When FeSb2O4 (P42/mbc) is measured, the ordered moment is 3.8 μB (for Fe, 4.2 K, neutron powder diffraction). We ran optB86b-vdW on schafarzikite (FeSb2O4) and found that its Fe spin magnetic moment ms is 3.32 Bohr magnetons.
Measurements on Fe4N (Pm-3m) find an ordered moment of 2.01 μB (γ', for Fe, Fe(II) face-centre site, neutron or hyperfine field). We ran vdW-DF3-opt2 on antiperovskite tetrairon nitride and found that its Fe spin magnetic moment ms is 2.95 Bohr magnetons.
Experimentally, FeV2O4 (Fd-3m) has an ordered moment of 0.85 μB (spinel, for V). When FeV2O4 (iron vanadium oxide) in Fd-3m, no. 227 is calculated with HSE06+D3 (remark: D3 may have made this false), the Fe spin magnetic moment ms is 3.35 Bohr magnetons and the V spin magnetic moment ms is 1.55 Bohr magnetons.
We ran optB86b-vdW on FeGeO6H6 in P1, no. 1 and found that its Fe spin magnetic moment ms is 3.41 Bohr magnetons.
When FeF2 (P42/mnm) is measured, the ordered moment is 4 μB (for Fe, 23 K). When rutile-type ferrous fluoride is calculated with optB86b-vdW, the Fe spin magnetic moment ms is 3.30 Bohr magnetons.
When Fe3Al2Si4 (iron aluminum silicide) in Cmcm, no. 63 is calculated with MS2, the Fe spin magnetic moment ms is 0.34 Bohr magnetons.
Experimentally, GaFe3 (Fm-3m) has an ordered moment of 1.5 μB (for Fe, 298 K, site A). We ran r²SCAN0 on D03 GaFe3 and found that its Fe spin magnetic moment ms is 3.34 Bohr magnetons.
As measured, Fe2CuS3 (Pnma) has an ordered moment of 3.2 μB (orthorhombic cubanite, single crystal, for Fe, neutron diffraction). When cubanite (Fe2CuS3) is calculated with vdW-DF-cx, the Fe spin magnetic moment ms is 2.55 Bohr magnetons.
When Fe7C3 in Pnma is calculated with PBE0 (remark: it relaxed far from the starting structure), the Fe spin magnetic moment ms is 2.91 Bohr magnetons.
In the lab, FeLuO3 (P63cm) shows an ordered moment of 2.84 μB (for Fe, 6 K, neutron diffraction). When FeLuO3 orthoferrite is calculated with rVV10, the Fe spin magnetic moment ms is 3.48 Bohr magnetons.
As measured, Fe3Pt (Pm-3m) has an ordered moment of 2.7 μB (ordered fcc, for Fe) and an ordered moment of 0.5 μB (Cu3Au type, for Pt, 4.2 K, atomically ordered). When L12 Fe3Pt in Pm-3m is calculated with BLYP, the Fe spin magnetic moment ms is 2.78 Bohr magnetons and the Pt spin magnetic moment ms is 0.39 Bohr magnetons.
When ferric selenite in P6_3/m, no. 176 is calculated with LAK, the Fe spin magnetic moment ms is 3.92 Bohr magnetons.
In the lab, FeWO4 (P2/c) shows an ordered moment of 4.75 μB (for Fe, at 30 K, by neutron diffraction, on a powder). When ferberite (iron(II) tungstate) in P2/c, no. 13 (after r2SCAN+U structural relaxation) is calculated with PBEsol with its own U and V, the Fe spin magnetic moment ms is 3.45 Bohr magnetons.
As measured, FeCl2 (R-3m) has an ordered moment of 4.5 μB (CdCl2 type, for Fe, extrapolated to 0 K). We ran HSEsol on CdCl2-type iron(II) chloride and found that its Fe spin magnetic moment ms is 3.59 Bohr magnetons.
Experimentally, SrFe2As2 (I4/mmm) has an ordered moment of 0.94 μB (for Fe). When Sr-122 in I4/mmm, no. 139 is calculated with rVV10, the Fe spin magnetic moment ms is 1.80 Bohr magnetons.
When KFeO2 (Pbca) is measured, the ordered moment is 3.91 μB (for Fe). When KFeO2 in Pbca is calculated with MS2, the Fe spin magnetic moment ms is 3.41 Bohr magnetons.